Calculated properties

When AuSnSb (gold tin antimonide) [F-43m, #216] is calculated with hybrid DFT (HSE06), the volume is 26.1 Å^3/atom. When HfZr2TiS4O4 [C2, #5] is calculated with SevenNet-l3i5 (machine-learned potential), the volume is 18.3 Å^3/atom. We ran SevenNet-l3i5+D3(BJ) (machine-learned potential) on RhAl3S6 (rhodium aluminum sulfide) [R-3, #148] and found that its volume is 16.9 Å^3/atom. When W3Cu2Al4 intermetallic [C2/m, #12] is calculated with DFT (r2SCAN), the volume is 14.3 Å^3/atom. We ran MACE-MPA-0 (machine-learned potential) on AgCu5 [Amm2] and found that its volume is 13.1 Å^3/atom. When Y2CuO4 (yttrium copper oxide) [Cmce, #64] is calculated with DFT (r2SCAN), the volume is 12.4 Å^3/atom. Measurements on IrSn4 (I41/acd) find a volume of 22.66 Å³/atom (diffraction). When IrSn4 intermetallic [P4/nbm, #125] is calculated with PET-MAD-S 1.6 (machine-learned potential), the volume is 23.0 Å^3/atom. When Co5Pt4 intermetallic [I4/mmm, #139] is calculated with DFT (r2SCAN), the volume is 13.0 Å^3/atom. When NaBa2Sr2Ta3O12 [Fmmm, #69] is calculated with DFT (PBEsol), the volume is 13.6 Å^3/atom. We ran DFT (r2SCAN) on Mn8Co [I4/mmm] (remark: not the ground state; doubtful) and found that its volume is 10.4 Å^3/atom. When Ca2LaInSeS3 [Pm] is calculated with r²SCAN0, the volume is 26.3 Å^3/atom. We ran PET-MAD-S 1.6 (machine-learned potential) on Sc5CuS8 (scandium copper sulfide) [F-43m, #216] and found that its volume is 21.2 Å^3/atom. When K2Rb3AuO2Te [Pmm2, #25] is calculated with DFT (PBEsol), the volume is 31.5 Å^3/atom. When Rh21Ni2Pt intermetallic [Immm, #71] is calculated with PET-OMat-S (machine-learned potential), the volume is 13.9 Å^3/atom. We ran DFT (r2SCAN) on Mg2Hf2Pt3 intermetallic [Cm, #8] and found that its volume is 18.5 Å^3/atom. When SnPtO4 (tin platinum oxide) [Cmmm, #65] is calculated with SevenNet-0 (machine-learned potential), the volume is 12.2 Å^3/atom. We ran MS2 on BaSrMgS2I2 [I4mm, #107] and found that its volume is 30.8 Å^3/atom. When CuAgIn2Te4 [Pm] is calculated with DFT (PBEsol), the volume is 31.2 Å^3/atom. We ran vdW-DF2 on Hf10ZrTiSn4Ge2 [Imm2, #44] and found that its volume is 22.4 Å^3/atom. We ran DFT (r2SCAN) on Hg2Zn3S2Te3 [Imm2, #44] and found that its volume is 27.3 Å^3/atom. When ordered Zr1.75Ti0.25Si [Amm2, #38] is calculated with DFT (r2SCAN), the volume is 18.9 Å^3/atom. As measured, CaTiF6 (R-3m) has a volume of 16.99 Å³/atom (diffraction). We ran PET-MAD-S 1.6 (machine-learned potential) on calcium hexafluorotitanate [Fm-3m, #225] and found that its volume is 17.5 Å^3/atom. We ran HSEsol on Sn3Cu2Ag intermetallic [R-3c, #167] and found that its volume is 19.7 Å^3/atom. We ran PET-OMAD-S (machine-learned potential) on Pd5Pt3Zn3 intermetallic [Cm, #8] and found that its volume is 14.3 Å^3/atom.